- InGa2Te2Se (Cm), sheet, 1 layer: HSE06+D3 ionization potential 5.5 eV
- Sr2Au5Al5 (Pmmm), Hg substituting for Al (next to 3 Al and 5 Au), 1 in 10: PBEsol substitution energy 0.5 eV
- As1 Ga1 O4 (C222$_1$, No. 20): r2SCAN volume 15 Å³/atom [experiment: As1 Ga1 O4 (P3121): volume = 13.63 Å³/atom (293 K, diffraction)]
- Al3 As2 In1 P2 (R3m, No. 160), (11$\bar{2}$0) facet, 4.0 Å film: HSE12+SOC calculated band gap 3.0 eV
- Ba1 Co1 O8 Se2 (R$\bar{3}$, No. 148), nitrogen atom occupying an oxygen lattice site (4-fold site), 1 in 24: PBEsol net spin moment of the cell 10 μB, largest spin moment on one atom 2.654 μB
- AuAlS2 (P2/c), (110) surface, 9.4 Å film: PBEsol surface energy 0.7 J/m2
- C4 Cu4 N4 S1 Se3 (Cm, No. 8): PBEsol calculated band gap 1.8 eV
- FeCo2Pt (P4/mmm), neutral Co-on-Fe antisite, 32-atom cell, from the pure elements: PET-OMat-S (machine-learned potential) formation energy 0.2 eV